Simulation summary

At the DFT (PBE) level, Co<sub>5</sub>Pd<sub>3</sub>Si<sub>2</sub>Ge<sub>2</sub> (space group Pmm2, no. 25) (under 3 GPa) shows a DOS near E<sub>F</sub> (about ±0.4 eV) of 0.774 states/eV per atom, a spin polarisation near the Fermi level of -17.60 % and a max. atomic spin moment m<sub>s</sub> of 0.623 μ_B.

At the DFT (PBEsol) level, CsLiBi2O6 (space group R32) shows a formation enthalpy of -1.06 eV per atom.

At the DFT (r2SCAN) level, Zr<sub>3</sub>Ge<sub>3</sub>N<sub>8</sub> (space group C2, no. 5) (-1% equibiaxial strain in (100)) shows a harmonic average of the effective mass of holes over crystal directions of 1.064 m0, an energy difference ΔE with respect to the unstrained lattice of 1.469 meV per atom and an average in-plane stress (tensile positive) of -1.752 GPa.

According to DFT (PBEsol), W3TiSi5 (space group Cm) has a DOS near E<sub>F</sub> (about ±0.2 eV) of 0.396 states/eV per atom.

According to rSCAN, delta-TaN (space group Fm-3m) (remark: doubtful: it includes the strain energy of another functional's geometry) has a formation enthalpy of -1.01 eV per atom. Experimentally, TaN (phase not stated) has a formation enthalpy of -58.2 kcal/mol (298 K).

At the HSE06@PBE level, a two-dimensional crystal of MoTe<sub>2</sub> shows a calculated band gap of 1.68 eV.

At the MACE-MPA-0+D3(BJ) (machine-learned potential) level, BiSb<sub>3</sub>SeTe<sub>5</sub> (space group Cm, no. 8) (+1.2% equibiaxial strain in (100)) shows an energy difference ΔE with respect to the unstrained lattice of 1.513 meV per atom and an average in-plane stress (tensile positive) of 0.636 GPa.

According to r2SCAN+rVV10, zinc-blende GaN has a calculated band gap of 2.17 eV. When it is measured, the band gap is 3.23 eV (cubic, 300 K).

According to GFN1-xTB (tight binding), AlB<sub>6</sub>N<sub>7</sub> (space group Fmm2, no. 42) (under 1 GPa) has a volume of 9.6 Å^3/atom.

According to PET-OMat-S (machine-learned potential), Co<sub>2</sub>PtNi<sub>2</sub> (space group R3m, no. 160) has a volume of 12.1 Å^3/atom.

At the PBEsol+U level, ordered ZnS<sub>0.25</sub>Se<sub>0.75</sub> (space group P-6m2, no. 187) (remark: doubtful) shows a relative permittivity ε<sub>r</sub> (electronic contribution, averaged over directions) of 7.037 and a polarization-averaged long-wavelength refractive index of 2.653.

At the DFT (PBE) level, TiPd<sub>2</sub>Ir (space group Fm-3m, no. 225) (remark: doubtful: it includes the strain energy of another functional's geometry) shows a formation enthalpy of -0.21 eV per atom.

According to DFT (PBE), V<sub>2</sub>N (space group P-3m1, no. 164) has a ρ of 6.038 g cm⁻³, a mean nearest-neighbour distance of 1.999 Å, a lattice constant a of 2.883 Å, a unit-cell edge length c of 4.427 Å and a mean distance d<sub>avg</sub> of the 3 nearest atoms from the V site of 1.999 Å. When V2N (hexagonal, P-31m) is measured, the density is 5.99 g/cm³ (theoretical density).

At the GW (G0W0@PBE) level, BC<sub>2</sub>N (space group Pmm2, no. 25) shows a calculated direct band gap of 3.328 eV.

According to DFT (PBEsol), BaSrIrO<sub>4</sub> (space group I4mm, no. 107) (+2.4% equibiaxial strain in (001)) has a lattice constant a of 4.028 Å, a unit-cell edge length c of 12.71 Å, a ρ of 7.750 g cm⁻³, a mean nearest-neighbour distance of 2.155 Å and an out-of-plane strain normal to (001) of -1.319 %.

At the DFT (PBE) level, V5Hg3B (space group P63/mcm) shows a total magnetic moment per atom of 0.00 μB per atom.

According to DFT (r2SCAN), CuIn<sub>5</sub>Se<sub>8</sub> (space group F-43m, no. 216) has a volume of 25.5 Å^3/atom.

According to DFT (PBEsol), In<sub>3</sub>Ga<sub>2</sub>AlN<sub>6</sub> (space group P3m1, no. 156) (under uniaxial strain of -1.5% in the [11-20] direction) has a mean transverse normal strain of 0.409 %.

According to DFT (PBEsol), MgGaAlO4 (space group Imma) has a harmonic average of the effective mass of holes over crystal directions of 1.624 m0.

At the DFT (PBEsol) level, Mg4GeSiO8 (space group P3m1) (+1.6% uniaxial strain along [0001], other dimensions held) shows a calculated band gap of 3.76 eV.

According to DFT (LDA), PbSe (space group Pm-3m, no. 221) has a volume of 24.6 Å^3/atom. Experiment gives PbSe (Fm-3m) a volume of 28.71 Å³/atom (diffraction).

At the HSE06@PBE level, a two-dimensional crystal of ordered Mo<sub>0.5</sub>W<sub>0.5</sub>Te<sub>2</sub> (+1.5% in-plane biaxial strain) shows a calculated band gap of 1.59 eV.

According to BLYP, SnO<sub>2</sub> (space group P4<sub>2</sub>/nmc, no. 137) (remark: without LO-TO splitting) has a highest-frequency Γ mode without LO–TO splitting of 643 cm^-1. When SnO2 (rutile (cassiterite), P42/mnm) is measured, the highest zone-centre phonon is 773 cm⁻¹ (Raman).

According to PET-OMAD-S (machine-learned potential), Be<sub>2</sub>Hf<sub>2</sub>AlSb (space group P-6m2, no. 187) has a Hill shear modulus of 62.59 GPa, a Young's modulus E in the Hill approximation of 158.2 GPa, a second-order elastic constant C<sub>11</sub> of 196.7 GPa, a second-order elastic constant C<sub>12</sub> of 72.72 GPa, a second-order elastic constant C<sub>13</sub> of 88.38 GPa and a second-order elastic constant C<sub>33</sub> of 129.2 GPa.